DFT results

Hf3ZrO8 (Pmm2, #25) / DFT-PBEsol / longest Zr bond length in the first coordination shell 2.072 Å
Ga3Al2P3Bi2 (R3m, #160) / DFT-PBEsol / mean atomic volume 24 Å³ per atom
wurtzite aluminium nitride (P63mc, #186), (0001) biaxial strain, ε = +1.5% / MEAM (force field) / mean atomic volume 11 Å³ per atom [observed: unstrained AlN (P63mc): volume = 10.43 Å³/atom (diffraction)]
IrAsS (Pmn21, #31) / DFT (LDA) / mean atomic volume 17 Å³ per atom
BaCdSb2 (I4/mmm, #139) / DFT-PBE / calculated density 6.208 g cm⁻³ / avg. NN distance r_NN 3.203 Å / a-axis length 4.610 Å / length of lattice vector c 24.83 Å / average distance from the Cd site to its 4 nearest neighbors 2.971 Å [observed: density = 6.56 g/cm³ (SrZnBi2 type, single crystal, X-ray density, X-ray diffraction), a = 4.558, c = 24.16 Å (SrZnBi2 type, single crystal, X-ray diffraction)]
Ca3H2I4 (I4/mmm, #139), at p = 1.5 GPa / DFT-PBEsol / theoretical VBM–CBM gap 2.0 eV
PdAu (R-3m), -0.5% biaxial strain in the (0001) plane / DFT-PBEsol / D(E) averaged from about 0.2 eV below to about 0.2 eV above E_F 0.649 states/eV per atom / avg. Fermi velocity v_F 5.129 10⁵ m/s / elastic strain energy 0.543 meV atom⁻¹ / direction-averaged in-plane stress σ_ip (positive for tension) -1.348 GPa
InGa3Te4 (P3m1, #156) / PET-OMat-S+D3(BJ) (machine-learned potential) / mean atomic volume 31 Å³ per atom